Simulation summary

PBE gives cubic Sn (Fd-3m) (at a pressure of 8 GPa) a shear modulus (Hill average) of 21.83 GPa, a Young's modulus (Hill average) of 59.47 GPa, an elastic constant C11 of 90.81 GPa, an elastic constant C12 of 62.42 GPa and an elastic constant C44 of 29.13 GPa. As measured, Sn (Fd-3m) at ambient pressure has a C11 of 69 GPa (inelastic neutron scattering). As measured, Sn (I41/amd) at ambient pressure has a shear modulus of 18 GPa and a Young's modulus of 44.3 GPa (298 K, commercially pure). As measured, Sn (gray tin, Fd-3m) at ambient pressure has a C12 of 29.3 GPa and a C44 of 36.2 GPa (300 K).
SevenNet-0 (machine-learned potential) gives tetragonal Cs2CuAsF6 (P4/mmm) a shear modulus (Hill average) of 15.31 GPa, a Young's modulus (Hill average) of 39.83 GPa, an elastic constant C11 of 83.05 GPa, an elastic constant C12 of 39.43 GPa, an elastic constant C13 of 21.40 GPa and an elastic constant C33 of 27.77 GPa.
PET-OMat-S (machine-learned potential) gives L12 Ni3Fe (Pm-3m) a shear modulus (Hill average) of 95.16 GPa, a Young's modulus (Hill average) of 238.5 GPa, an elastic constant C11 of 237.9 GPa, an elastic constant C12 of 122.8 GPa and an elastic constant C44 of 133.3 GPa. Measurements on it find a C11 of 246 GPa (298 K), a C12 of 148 GPa (298 K) and a C44 of 124 GPa (298 K).
PET-OMat-S (machine-learned potential) gives rhombohedral LaCu2Si (R-3m) a shear modulus (Hill average) of 36.80 GPa, a Young's modulus (Hill average) of 96.48 GPa, an elastic constant C11 of 162.9 GPa, an elastic constant C12 of 62.76 GPa, an elastic constant C13 of 57.52 GPa and an elastic constant C33 of 104.4 GPa.
MACE-MPA-0 (machine-learned potential) gives cubic V3WC4 (Pm-3m) a shear modulus (Hill average) of 171.9 GPa, a Young's modulus (Hill average) of 444.9 GPa, an elastic constant C11 of 699.4 GPa, an elastic constant C12 of 190.9 GPa and an elastic constant C44 of 131.6 GPa.
rigid-ion Morse (force field) gives cubic ordered Mg0.5Zn0.5Al2O4 (F-43m) a shear modulus (Hill average) of 83.64 GPa, a Young's modulus (Hill average) of 222.6 GPa, an elastic constant C11 of 280.4 GPa, an elastic constant C12 of 188.1 GPa, an elastic constant C44 of 124.4 GPa and a Poisson's ratio (Hill average) of 0.331.
PBEsol gives hexagonal CdSe a shear modulus (Hill average) of 15.22 GPa, a Young's modulus (Hill average) of 41.63 GPa, an elastic constant C11 of 73.93 GPa, an elastic constant C12 of 44.91 GPa and an elastic constant C13 of 37.88 GPa. In the lab, it shows a shear modulus of 15.3 GPa, a Young's modulus of 42 GPa, a C11 of 74.9 GPa (single crystal, 298 K), a C12 of 45.2 GPa (single crystal, 298 K) and a C13 of 39.26 GPa (wurtzite, single crystal, 298 K, adiabatic).
PBEsol predicts that trigonal Sn3SSe2 (P-3m1) (remark: doubtful) has a shear modulus (Hill average) of 32.56 GPa, a Young's modulus (Hill average) of 82.26 GPa, an elastic constant C11 of 99.93 GPa, an elastic constant C12 of 29.58 GPa, an elastic constant C13 of 45.07 GPa and an elastic constant C33 of 81.53 GPa.
optB88-vdW predicts that trigonal Te (P3121) has a shear modulus (Hill average) of 15.05 GPa, a Young's modulus (Hill average) of 37.59 GPa, an elastic constant C11 of 35.01 GPa, an elastic constant C12 of 10.10 GPa and an elastic constant C13 of 23.56 GPa. As measured, Te (P3121) has a shear modulus of 15.5 GPa (trigonal, polycrystal, 293 K), a Young's modulus of 41 GPa, a C11 of 33 GPa (single crystal), a C12 of 8.45 GPa (single crystal) and a C13 of 25.7 GPa (trigonal, single crystal, 298 K).
SevenNet-l3i5 (machine-learned potential) predicts that monoclinic GaNbO4 (P2_1/c) has a shear modulus (Hill average) of 83.85 GPa, a Young's modulus (Hill average) of 223.6 GPa, a Poisson's ratio (Hill average) of 0.333, a longitudinal speed of sound in a polycrystal of 7.433 km/s, a transverse speed of sound in a polycrystal of 3.719 km/s and an elastic Debye temperature of 570.0 K.
MACE-MPA-0 (machine-learned potential) predicts that Mn2Ni (P4/nmm) has a shear modulus (Hill average) of 68.50 GPa, a Young's modulus (Hill average) of 176.8 GPa, a Poisson's ratio (Hill average) of 0.291, a longitudinal speed of sound in a polycrystal of 5.312 km/s, a transverse speed of sound in a polycrystal of 2.886 km/s and an elastic Debye temperature of 426.6 K.
MACE-MPA-0 (machine-learned potential) gives tetragonal HfMn4Al8 (I4/mmm) a shear modulus (Hill average) of 77.73 GPa, a Young's modulus (Hill average) of 189.3 GPa, an elastic constant C11 of 273.9 GPa, an elastic constant C12 of 44.21 GPa, an elastic constant C13 of 49.43 GPa and an elastic constant C33 of 187.0 GPa.
PBE+D3(BJ) predicts that wurtzite AlAs has a shear modulus (Hill average) of 39.77 GPa, a Young's modulus (Hill average) of 100.8 GPa, an elastic constant C11 of 131.0 GPa, an elastic constant C12 of 49.87 GPa and an elastic constant C13 of 34.35 GPa. In experiments on AlAs (F-43m), the shear modulus is 42.4 GPa and the Young's modulus is 116 GPa.
GFN1-xTB (tight binding) gives monoclinic B5AlP4As2 (Cm) a shear modulus (Hill average) of 92.99 GPa, a Young's modulus (Hill average) of 226.5 GPa, a Poisson's ratio (Hill average) of 0.218, a Vickers hardness (empirical estimate) of 14.04 GPa, a longitudinal speed of sound in a polycrystal of 8.494 km/s and a transverse speed of sound in a polycrystal of 5.101 km/s.
LDA gives cubic SrHfO3 (Pm-3m) a shear modulus (Hill average) of 115.3 GPa, a Young's modulus (Hill average) of 288.1 GPa, an elastic constant C11 of 412.4 GPa, an elastic constant C12 of 81.17 GPa and an elastic constant C44 of 90.14 GPa. In experiments on SrHfO3 (orthorhombic perovskite, Pnma), the shear modulus is 87.9 GPa (ceramic, 298 K, 91% dense, ultrasonic pulse-echo). In experiments on SrHfO3 (perovskite, Pnma), the Young's modulus is 220 GPa (polycrystal, 91% dense).
GFN1-xTB (tight binding) gives tetragonal HfSi5N8 (I-4) (remark: doubtful: the cell is unstable against strain in DFT) a shear modulus (Hill average) of 66.25 GPa, a Young's modulus (Hill average) of 178.0 GPa, an elastic constant C11 of 252.6 GPa, an elastic constant C12 of 170.4 GPa, an elastic constant C13 of 152.8 GPa and an elastic constant C33 of 246.6 GPa.